Simulation summary

| compound | symmetry | case | theory | remark | result | expt. |
|---|---|---|---|---|---|---|
| BaSr2Sn3O6 | C2 | - | HSE03 | - | calculated minimum direct band gap 0.544 eV | - |
| Cd4SeTe3 | Cm | +1.2% biaxial strain in the (100) plane | DFT (r2SCAN) | - | cell volume per atom 34.1 Å3/atom | - |
| SiGe | R-3m | - | rev-vdW-DF2 | - | cell volume per atom 17.7 Å3/atom | - |
| zinc-blende mercury selenide | - | biaxially strained by +0.75% in the (001) plane | DFT (r2SCAN) | without LO-TO splitting | highest phonon wavenumber at q = 0 (without LO–TO splitting) 116 cm⁻¹ | unstrained HgSe (F-43m): highest zone-centre phonon 133 cm⁻¹ (90 K, Raman scattering) |
| HfSi5C6 | P3m1 | - | DFT (PBE) | - | theoretical density 4.762 g/cm³; mean distance to the closest neighbouring atom 1.920 Å; length of lattice vector a 3.158 Å; lattice parameter c 15.78 Å; average nearest-neighbor distance at the 4-coordinate Hf site 2.113 Å | - |
| C15 HfZn2 | Fd-3m | - | DFT-LDA | - | enthalpy of formation -0.31 eV/atom | - |
| orthorhombic lanthanum titanium trioxide | Pnma | biaxially strained by +1.5% in the (001) plane | DFT (PBEsol) | - | cell volume per atom 12.2 Å3/atom | unstrained LaTiO3 (Pnma): volume 12.52 Å³/atom (diffraction) |
| Sc2InAl2N5 | R-3m | - | DFT (PBE) | - | m_h* (harmonic average over directions) 0.653 m_e | - |
| Sn3S2Se | P-3m1 | sheared by +3.6% between the [0001] and [1-100] axes | DFT (PBE) | - | mean distance to the closest neighbouring atom 2.894 Å; min. S–1NN distance 2.878 Å; distance from sulfur to the furthest atom in its first coordination sphere 2.961 Å | - |
| cubic perovskite NiAgF3 | - | - | WC | doubtful | density of states within about 0.2 eV of the Fermi energy 0.365 states/eV per atom | - |
| BiAlO3 | R3m | +0.75% [11-20] uniaxial strain | DFT (PBE) | - | cell volume per atom 11.5 Å3/atom | - |
| B20 CoGe | P213 | - | vdW-DF | - | lowest zone-centre optic mode frequency (negative when imaginary) 129.6 cm⁻¹ | - |
| MoVS2Se2 | P-6m2 | - | optB88-vdW | doubtful: it includes the strain energy of another functional's geometry | enthalpy of formation -0.87 eV/atom | - |
| ZrNbZn2 | Amm2 | - | PET-OMat-S (machine-learned potential) | - | lowest zone-centre optic mode frequency (negative when imaginary) 97.38 cm⁻¹ | - |
| PbCaCu2Se4 | P4/mmm | - | MACE-MPA-0 (machine-learned potential) | - | enthalpy of formation -0.56 eV/atom | - |
| WCo2Ni2Si7 | R3m | biaxially strained by +1% in the (0001) plane | SevenNet-l3i5 (machine-learned potential) | - | cell volume per atom 13.5 Å3/atom | - |
| Na2Li3F5 | I4/mmm | biaxially strained by +3% in the (001) plane | DFT (PBEsol) | - | ε_zz (z normal to the (001) plane) -1.500 % | - |
| Mn2NiLiSb2 | R3m | - | DFT (PBEsol) | - | theoretical density 6.698 g/cm³; mean distance to the closest neighbouring atom 2.531 Å; length of lattice vector a 4.186 Å; lattice parameter c 20.54 Å; average nearest-neighbor distance at the 8-coordinate Li site 2.590 Å | - |
| face-centered cubic platinum | - | - | PET-OMAD-S (machine-learned potential) | - | polycrystalline longitudinal elastic wave velocity v_l 3.828 km s⁻¹; v_t (polycrystal) 1.355 km s⁻¹; θ_D from elastic constants 185.9 K | longitudinal speed of sound 3.96 km/s (298 K), transverse speed of sound 1.72 km/s, Debye temperature 240 K (fcc) |
| Fe7Ru | P-6m2 | P = 4 GPa | DFT (PBEsol) | - | density of states within about 0.2 eV of the Fermi energy 1.109 states/eV per atom | - |
| YSc3Al3N7 | R3m | under biaxial strain of +3.6% in the (0001) plane, other dimensions fixed | PET-MAD-S 1.6 (machine-learned potential) | - | E_strain 42.07 meV atom⁻¹; mean biaxial stress (tension positive) 16.70 GPa | - |
| thortveitite (Sc2Si2O7) | C2/m | +3% biaxial strain in the (001) plane, other dimensions held | DFT-LDA | - | m_h* (harmonic average over directions) 2.031 m_e | - |
| Ca4Bi2O | I4/mmm | - | DFT-LDA | - | G_H 35.71 GPa; E_VRH 87.42 GPa; elastic constant C11 111.0 GPa; elastic constant C12 25.68 GPa; elastic constant C13 26.67 GPa | - |
| GeSi2O6 | C2 | biaxially strained by +0.5% in the (100) plane | DFT (PBE) | doubtful | distance from oxygen to the furthest atom in its first coordination sphere 1.770 Å | - |